Formula & Space group & System & Method & Remark & Result & experiment \\
\hline
monoclinic CMn2 & #12 & spin spiral with a rotation angle of 90° & AM05 & - & computed energy band gap 0.00 eV & - \\
orthorhombic FePd$_3$ & Pmmn, orthorhombic & two-up, two-down spin sequence & LDA (VWN) & - & maximum atom-resolved spin moment 3.179 μB; relative energy ΔE (FM start = 0) 85.12 meV per Fe atom & FePd3 (ordered, Pm-3m): ordered moment = 3.1 μB (for Fe) \\
tetragonal WZnSi$_2$ & I$\bar{4}$m2, tetragonal & - & SevenNet-0 (machine-learned potential) & without LO-TO splitting & highest optical phonon frequency at Γ 345 cm-1 & - \\
scheelite ZrGeO$_4$ & - & biaxially strained by -1.5% in the (001) plane & GGA-PBEsol & - & cell volume per atom 10.2 A^3/atom & unstrained ZrGeO4 (I41/a): volume = 10.41 Å³/atom (diffraction) \\
TlPbBr3 & Pnma & - & PET-OMAD-S (machine-learned potential) & - & cell volume per atom 32.1 A^3/atom & - \\
trigonal Co$_3$CuIn$_2$ & P3m1, trigonal & 4.5 GPa & GAM & - & DOS within ~0.2 eV of E$_F$ 1.067 states/eV per atom; spin polarization near the Fermi level -68.36 %; maximum atom-resolved spin moment 1.851 μB & - \\
cubic W$_3$Pt & Pm$\bar{3}$n, cubic & - & GGA-PBEsol & - & cell volume per atom 15.5 A^3/atom & - \\
PbCd3S3Se & R3m & - & GGA-PBEsol & - & harmonic mean of the directional hole effective masses 0.400 m₀ & - \\
monoclinic Zn$_3$CdHgSeTe$_4$ & Pm, monoclinic & -3% [010] uniaxial strain & r²SCAN & - & computed energy band gap 0.21 eV & - \\
monoclinic Rb$_3$KCu$_2$Sb$_2$ & Pm, monoclinic & - & HSE & - & computed direct band gap 1.822 eV; harmonic mean of the directional hole effective masses 1.751 m₀ & - \\
trigonal LaAlO$_3$ & P3m1, trigonal & - & SevenNet-0 (machine-learned potential) & - & cell volume per atom 14.1 A^3/atom & LaAlO3 (Pm-3m): volume = 11.11 Å³/atom (diffraction) \\
AgCu2Al4 & Cmmm & - & HSE & - & DOS within ~0.2 eV of E$_F$ 0.236 states/eV per atom & - \\
tetragonal Mg$_3$La$_4$Ag & P4/mmm, tetragonal & - & AM05 & doubtful: it includes the strain energy of another functional's geometry & formation energy from the elements -0.11 eV/atom & - \\
orthorhombic ZnWO$_4$ & Pnc2, orthorhombic & - & PET-OMAD-S (machine-learned potential) & - & cell volume per atom 11.0 A^3/atom & ZnWO4 (P2/c): volume = 11.03 Å³/atom (diffraction) \\
tetragonal CoPt$_3$Al$_{12}$ & P4/mmm, tetragonal & - & LDA & - & computed energy band gap 0.00 eV & - \\
tetragonal MgCoAu$_2$B & P4/mmm, tetragonal & - & GGA-PBEsol & - & formation energy from the elements -0.02 eV/atom & - \\
orthorhombic Fe$_3$Ir$_3$Co$_8$ & Cmmm, orthorhombic & - & MACE-MPA-0 (machine-learned potential) & - & cell volume per atom 12.1 A^3/atom & - \\
tetragonal RhPt$_5$Cu$_4$ & P4/mmm, tetragonal & - & GGA-PBEsol & - & cell volume per atom 13.5 A^3/atom & - \\
KCrF2Cl2 & P4/mmm & on the lattice of KTiF2Cl2 & PBEsol+DMFT & - & largest screened d-shell local moment in the paramagnetic phase 2.985 μB; largest unscreened (instantaneous) d-shell local moment 3.088 μB & - \\
orthorhombic NiPt$_3$Te$_4$ & Fmmm, orthorhombic & +3% biaxial strain parallel to (001), zero out-of-plane strain & GGA-PBEsol & - & DOS within ~0.2 eV of E$_F$ 0.195 states/eV per atom; total energy per atom referenced to zero strain 22.07 meV atom⁻¹; ⟨σ$_∥$⟩ (tension positive) 4.420 GPa & - \\
tetragonal Y$_2$RePt$_3$Si$_4$ & P$\bar{4}$m2, tetragonal & biaxially strained by +3% in the (001) plane & HSE & - & computed energy band gap 0.00 eV & - \\
tetragonal Ru$_2$NiAl$_3$ & P4/mmm, tetragonal & - & MS-B86bl & - & DOS within ~0.2 eV of E$_F$ 0.545 states/eV per atom & - \\
MgCd3Zn2Te6 & P3m1 & - & TASK & - & harmonic mean of the directional hole effective masses 0.396 m₀ & - \\
rhombohedral NaIn$_2$TiCl$_6$ & R$\bar{3}$, rhombohedral & - & GGA-PBEsol & - & formation energy from the elements -1.34 eV/atom & - \\
K2InH5 & P4/mmm & - & HSE & - & formation energy from the elements -0.06 eV/atom & - \\
orthorhombic Ni$_3$O$_4$ & Cmmm, orthorhombic & biaxially strained by -1.5% in the (001) plane & PET-OMAD-S (machine-learned potential) & - & cell volume per atom 9.1 A^3/atom & - \\
Li2ScGaSe2Te2 & P1 & - & GGA-PBEsol & - & cell volume per atom 26.4 A^3/atom & - \\
hexagonal La$_3$InN$_2$ & P6$_3$/mmc, hexagonal & - & PET-OMat-S (machine-learned potential) & - & elastic stiffness c44 19.63 GPa; Poisson's ratio (Hill) 0.314; polycrystalline longitudinal sound velocity 3.942 km/s; S-wave velocity of the polycrystalline material 2.051 km/s; elastic Debye temperature θ$_D$ 239.0 K & - \\
monoclinic C$_5$FeSe$_5$ & C2/c, monoclinic & - & r²SCAN & - & CBM effective mass 2.93 m₀ & - \\
FeCo3B4 & Pm & -2.25% uniaxial strain along [010], other dimensions held & GGA-PBEsol & - & mean nearest-neighbour (NN) spacing 1.938 angstrom; minimum first-shell coordination distance d$_{min}$ of Fe 2.079 angstrom; maximum distance from Fe to its first-shell neighbors 2.095 angstrom & - \\
trigonal SnGe$_{14}$Si & P3m1, trigonal & - & r²SCAN & - & formation energy from the elements 0.03 eV/atom & - \\
In2GeTe4 & I-4m2 & - & LDA & doubtful: it includes the strain energy of another functional's geometry & formation energy from the elements -0.09 eV/atom & - \\